DFT results

LDA gives Ca₂SeS in P4/mmm a mean electron mass of 0.37 m_e. r2SCAN gives CsCl-type CaPd an electron-phonon coupling constant λ of 0.131 and an electrons' mean free path at 300 K of 24.87 nm. MACE-MPA-0 (machine-learned potential) gives ZrSiC₂ in R3m an elastic constant C11 of 110.8 GPa, an elastic constant C12 of 184.2 GPa, an elastic constant C13 of 93.35 GPa, an elastic constant C33 of 238.2 GPa and an elastic constant C44 of -4.15 GPa. PBEsol predicts that half-Heusler ScNiSb in F-43m (at 10 GPa) (remark: without LO-TO splitting) has a top optical phonon of 282 cm-1. Experimentally, SiO2 (P43212) at ambient pressure has a C44 of 67.2 GPa (Brillouin scattering). Experimentally, SiO2 (amorphous) at ambient pressure has a longitudinal speed of sound of 5.9 km/s. Experimentally, SiO2 (amorphous, fused quartz) at ambient pressure has a transverse speed of sound of 3758 m/s, or 3.758 km/s (298 K). Experimentally, SiO2 (α-cristobalite, P41212) at ambient pressure has a Poisson's ratio of -0.16 (average over directions) and a Debye temperature of 475 K (calorimetric, low-temperature limit, approximate). PET-OMAD-S (machine-learned potential) gives alpha-cristobalite SiO₂ (at 1.5 GPa) an elastic constant C44 of 65.60 GPa, a Poisson's ratio (Hill average) of -0.098, a longitudinal speed of sound in a polycrystal of 5.164 km/s, a transverse speed of sound in a polycrystal of 3.811 km/s and an elastic Debye temperature of 514.9 K. r2SCAN+SOC gives MoTaC₂ in R3m a volume of 13.3 Å³/atom. PBE+D3 gives Al₃P₂Sb in I-4m2 (remark: doubtful) a hole mass (harmonic mean over directions) of 0.276 m_e. PET-OMAD-S (machine-learned potential) gives CaTa2O6 in P-31m a lowest optical phonon at the zone centre (negative if imaginary) of 26.72 cm⁻¹, a mean lattice thermal conductivity at 300 K of 4.280 W/(m K), a lattice thermal conductivity across the c axis at 300 K of 5.113 W/(m K), a lattice thermal conductivity along the c axis at 300 K of 2.614 W/(m K) and a mean lattice thermal conductivity at 300 K with a single isotope of each element of 4.291 W/(m K).